Computed values

At the PET-OMat-S (machine-learned potential) level, Cd3 Hg1 Se4 (P-43m, cubic) shows a volume per atom of 30.1 Å3/atom.
At the rev-vdW-DF2 level, As1 Br1 Ga2 (Pmn21, orthorhombic) shows a volume per atom of 29.3 Å3/atom.
According to SevenNet-l3i5 (machine-learned potential), Mo1 Te8 Zr1 (P422, tetragonal) has a volume per atom of 31.0 Å3/atom.
At the DFT-PBEsol level, Hf1 Si6 Ta2 (C222, orthorhombic) shows a volume per atom of 14.8 Å3/atom.
According to DFT-PBEsol, Hf1 N4 Nb2 Zr1 (Pmm2, orthorhombic) has a volume per atom of 11.0 Å3/atom.
At the PET-OMAD-S (machine-learned potential) level, Te4 Zr5 (I4/m, tetragonal) shows a volume per atom of 24.4 Å3/atom. In the lab, it shows a volume of 24.74 Å³/atom (293 K, diffraction).
At the rigid-ion Morse (force field) level, Mg2TiSn3O10 (Cm) shows a volume per atom of 12.6 Å3/atom.
According to MACE-MPA-0 (machine-learned potential), Au1 Sn1 Y1 (P63mc, hexagonal) has a volume per atom of 24.1 Å3/atom. As measured, it has a volume of 22.87 Å³/atom (diffraction).
According to MACE-MPA-0 (machine-learned potential), Cr1 O6 W1 (Amm2, orthorhombic) has a volume per atom of 13.8 Å3/atom.
At the DFT (LDA) level, Al2 Bi1 Ni4 Sb1 (Pm, monoclinic) shows a volume per atom of 14.4 Å3/atom.
At the DFT (LDA) level, GeS2 (P3221) shows a volume per atom of 21.5 Å3/atom. Measurements on GeS2 (I-42d) find a volume of 22.88 Å³/atom (diffraction).
According to EAM (force field), Au5 Cu1 Ni2 (P2/m, monoclinic) has a volume per atom of 15.1 Å3/atom.
At the MACE-MPA-0 (machine-learned potential) level, VCoSi (Pnma) shows a volume per atom of 12.1 Å3/atom. Experimentally, it has a volume of 12.23 Å³/atom (293 K, diffraction).
At the MACE-MPA-0 (machine-learned potential) level, Cu1 Os1 Zr2 (P4/mmm, tetragonal) shows a volume per atom of 17.7 Å3/atom.
At the DFT-PBEsol level, 4H-Au shows a volume per atom of 17.3 Å3/atom. Experimentally, Au (Fm-3m) has a volume of 16.88 Å³/atom (293 K, diffraction).
According to SevenNet-l3i5 (machine-learned potential), Nb1 O4 Ti1 (Cmmm, orthorhombic) has a volume per atom of 11.5 Å3/atom.